Calculated properties

At the AM05 level, zinc-blende ZnS [F4̄3m, #216] (uniaxial [111] strain of +1%) shows a mean atomic volume of 19.3 Å3/atom. As measured, unstrained ZnS (F-43m) has a volume of 20.51 Å³/atom (diffraction).
According to PET-OMAD-S (machine-learned potential), hcp titanium has a mean atomic volume of 16.7 Å3/atom. As measured, Ti (P63/mmc) has a volume of 17.66 Å³/atom (diffraction).